{"formula": "Zn3Hg5Se4Te4", "sg": "P1", "xc": "Stillinger-Weber (force field)", "volume [Å³ per atom]": 28.7}
{"formula": "Sr2SnO4", "sg": "Cmce", "xc": "r²SCAN", "volume [Å³ per atom]": 14.9}
{"formula": "ZrTa6W", "sg": "Pm-3", "xc": "PET-MAD-S 1.6 (machine-learned potential)", "volume [Å³ per atom]": 18.5}
{"formula": "Y3NiIn2Ga3", "sg": "P-62m", "xc": "r²SCAN", "volume [Å³ per atom]": 21.2}
{"formula": "InS", "sg": "Cmcm", "xc": "PET-OMat-S+D3(BJ) (machine-learned potential)", "volume [Å³ per atom]": 25.9, "lab value": "InS (Pnnm): volume 23.29 Å³/atom (diffraction)"}
{"formula": "LaScO2", "sg": "C2/m", "xc": "r²SCAN", "volume [Å³ per atom]": 19.5}
{"formula": "SrPb2Zr3F18", "sg": "Immm", "xc": "PBEsol", "volume [Å³ per atom]": 21.9}
{"formula": "MgZnSiGeO6", "sg": "Cm", "xc": "PBEsol", "volume [Å³ per atom]": 8.8}